SrAg₂SiTe₄ [I222] was studied in HSE06, where its computed smallest valence-to-conduction band separation at the same k-point equals 0.15 eV.

Within HSE06, Cu₂CdGeSe₂S₂ [C2] is found to have a computed smallest valence-to-conduction band separation at the same k-point of 1.23 eV.

Within HSE06, pyrochlore yttrium dititanate is found to have a computed smallest valence-to-conduction band separation at the same k-point of 4.52 eV.

Within HSE06, Cu₂MgIn₂S₅ [Cm] is found to have a computed smallest valence-to-conduction band separation at the same k-point of 1.24 eV.

Zn₂AlO₂N [Cmc2₁] was studied in HSEsol, where its computed smallest valence-to-conduction band separation at the same k-point equals 3.30 eV, its ρ equals 5.10 g cm⁻³ and its formation energy ΔEcp relative to the most competing phases equals 21 meV per atom.

Ag₂HgSI₂ [Cmc2₁] was studied in HSE06, where its computed smallest valence-to-conduction band separation at the same k-point equals 2.38 eV.

LiRhS₂ [P3̄m1] was studied in HSE06, where its computed smallest valence-to-conduction band separation at the same k-point equals 2.20 eV.

Within HSE06, YSbSe3 [Pnma] is found to have a computed smallest valence-to-conduction band separation at the same k-point of 1.47 eV.

Within r²SCAN, EuEr₂S₄ [Pnma] (remark: 4f levels left out) is found to have a computed smallest valence-to-conduction band separation at the same k-point of 0.18 eV.

Within HSE06, InAsTe₃ [C2/m] is found to have a computed smallest valence-to-conduction band separation at the same k-point of 0.35 eV, a bandgap calculated with spin–orbit coupling (SOC) of 0.18 eV, a ρ of 5.35 g cm⁻³ and a formation energy ΔEcp relative to the most competing phases of 105 meV per atom.

InGaF₆ [R3̄] was studied in r2SCAN+U, where its computed smallest valence-to-conduction band separation at the same k-point equals 5.59 eV.

Measurements on In3AlP4 (alloy, P63mc) find a band gap of 2.05 eV (nanostructure, 300 K, cathodoluminescence). In₃AlP₄ [I4̄2m] was studied in HSE06, where its computed smallest valence-to-conduction band separation at the same k-point equals 2.00 eV, its ρ equals 4.24 g cm⁻³ and its formation energy ΔEcp relative to the most competing phases equals 5 meV per atom.

Ca3GaN3 [P63/m] was studied in HSE06, where its computed smallest valence-to-conduction band separation at the same k-point equals 2.14 eV.

W₂As₂O₉ [Cmce] was studied in r2SCANh, where its computed smallest valence-to-conduction band separation at the same k-point equals 3.35 eV, its bandgap calculated with spin–orbit coupling (SOC) equals 2.87 eV, its ρ equals 6.29 g cm⁻³ and its formation energy ΔEcp relative to the most competing phases equals 31 meV per atom.

In the lab, ZnAl2Te4 (I-4) shows a density of 4.95 g/cm³ (defect chalcopyrite, structure uncertain). Within HSE06, defect chalcopyrite zinc aluminum telluride is found to have a computed smallest valence-to-conduction band separation at the same k-point of 2.53 eV, a ρ of 4.80 g cm⁻³ and a formation energy ΔEcp relative to the most competing phases of -10 meV per atom.

LiPbHoSe₃ [Pnma] was studied in HSE06 (remark: 4f levels left out), where its computed smallest valence-to-conduction band separation at the same k-point equals 2.65 eV.

bixbyite-type Zr₂ON₂ [Ibca] was studied in HSE06, where its computed smallest valence-to-conduction band separation at the same k-point equals 2.88 eV.

Mg₂HgTe₃ [Cc] was studied in HSE06, where its computed smallest valence-to-conduction band separation at the same k-point equals 2.07 eV.

Measurements on GeSe2 (P21/c) find a band gap of 2.5 eV (crystalline). Within HSE06, germanium diselenide (GeSe₂) [R3̄m] is found to have a computed smallest valence-to-conduction band separation at the same k-point of 0.81 eV.

When BeP2 (phase not stated) is measured, the density is 2.49 g/cm³. BeP2 [C2/c] was studied in HSE06, where its computed smallest valence-to-conduction band separation at the same k-point equals 1.64 eV, its ρ equals 2.51 g cm⁻³ and its formation energy ΔEcp relative to the most competing phases equals -226 meV per atom.

LaAsP₄ [P2₁/m] was studied in HSE06, where its computed smallest valence-to-conduction band separation at the same k-point equals 1.37 eV, its ρ equals 4.08 g cm⁻³ and its formation energy ΔEcp relative to the most competing phases equals 5 meV per atom.

Experimentally, NiMoO4 (C2/m) has a smallest direct gap of 2.99 eV (single crystal, 295 K, optical absorption). alpha-nickel molybdate [C2/m] was studied in r²SCAN, where its computed smallest valence-to-conduction band separation at the same k-point equals 2.48 eV.

Within HSE06, Cu₂InAlSe₄ [I4̄] is found to have a computed smallest valence-to-conduction band separation at the same k-point of 1.50 eV.

Within HSE06, AgZn₂BO₄ [I4̄2m] is found to have a computed smallest valence-to-conduction band separation at the same k-point of 3.11 eV.

Within HSE06, ZnSc₂O₄ spinel is found to have a computed smallest valence-to-conduction band separation at the same k-point of 4.89 eV.

aluminum tantalate (AlTaO₄) [Pbcn] was studied in HSE06, where its computed smallest valence-to-conduction band separation at the same k-point equals 5.03 eV.

Experimentally, YVO4 (I41/amd) has a band gap of 3.8 eV and a density of 4.22 g/cm³ (298 K). YVO4 [I41/amd] was studied in r2SCANh, where its computed smallest valence-to-conduction band separation at the same k-point equals 4.26 eV, its ρ equals 4.27 g cm⁻³ and its formation energy ΔEcp relative to the most competing phases equals -202 meV per atom.

Pb2Ti3O8 [C2/m] was studied in HSE06, where its computed smallest valence-to-conduction band separation at the same k-point equals 3.10 eV.

Within HSE06, α-NaFeO2-type SrHfN₂ [R3̄m] is found to have a computed smallest valence-to-conduction band separation at the same k-point of 1.85 eV.

Ti₂VO₄ [Fdd2] was studied in r2SCAN+U, where its computed smallest valence-to-conduction band separation at the same k-point equals 0.74 eV.

Within HSE06, BiSe2 [C2/m] is found to have a computed smallest valence-to-conduction band separation at the same k-point of 1.32 eV.

Li₃Zn₃ScTi₅O₁₆ [P2₁] was studied in HSE06, where its computed smallest valence-to-conduction band separation at the same k-point equals 4.83 eV, its ρ equals 4.23 g cm⁻³ and its formation energy ΔEcp relative to the most competing phases equals 2 meV per atom.